Simulation summary

K5TeO6 (C2/m) was studied in HSE06 hybrid DFT, where its computed E_g^dir equals 0.69 eV.
Within HSE06 hybrid DFT, C7H15NO5 (#4) is found to have a computed E_g^dir of 6.73 eV and a computed band-gap energy (incl. SOC) of 6.71 eV.
Cs2Ca2NpS6 (C2/m) was studied in HSE06 hybrid DFT, where its computed E_g^dir equals 1.89 eV.
Within GW (G0W0@r2SCAN), rosiaite-type manganese(II) antimonate is found to have a computed E_g^dir of 3.26 eV, a computed band-gap energy (incl. SOC) of 3.26 eV, a quasiparticle renormalization factor Z at the VBM of 0.74 and a quasi-particle pole strength at the conduction band bottom of 0.83. Experimentally, MnSb2O6 (P321) has a band gap of 1.78 eV (nanostructure, photoacoustic spectroscopy).
C8H12Ag2FeN4O2S2 (#14) was studied in HSE06 hybrid DFT, where its computed E_g^dir equals 3.21 eV and its computed band-gap energy (incl. SOC) equals 3.14 eV.
Within HSE06 hybrid DFT, H2 Mn1 O8 Se2 (#14) is found to have a computed E_g^dir of 3.92 eV.
Within HSE06 hybrid DFT, AgBi2ScS5 (Cmc21) is found to have a computed E_g^dir of 1.64 eV, a computed band-gap energy (incl. SOC) of 1.23 eV and a computed smallest direct gap including spin–orbit coupling (SOC) of 1.23 eV.
Within HSE06 hybrid DFT, Ga1 Te3 Y1 (#40) is found to have a computed E_g^dir of 1.16 eV, a computed band-gap energy (incl. SOC) of 0.83 eV and a computed smallest direct gap including spin–orbit coupling (SOC) of 0.93 eV.
Within HSE06 hybrid DFT, Mg2UTeO8 (Cmmm) is found to have a computed E_g^dir of 3.42 eV, a computed band-gap energy (incl. SOC) of 3.11 eV and a computed smallest direct gap including spin–orbit coupling (SOC) of 3.23 eV.
F2 Np1 O4 P1 (#59) was studied in r2SCAN+rVV10, where its computed E_g^dir equals 1.01 eV and its computed band-gap energy (incl. SOC) equals 0.91 eV.
Within HSE06 hybrid DFT, Cl7 Na3 Ru1 (#8) is found to have a computed E_g^dir of 1.84 eV.
Within HSE06 hybrid DFT, Br1 Cd1 O4 Re1 (#12) is found to have a computed E_g^dir of 3.68 eV, a computed band-gap energy (incl. SOC) of 3.59 eV and a computed smallest direct gap including spin–orbit coupling (SOC) of 3.63 eV.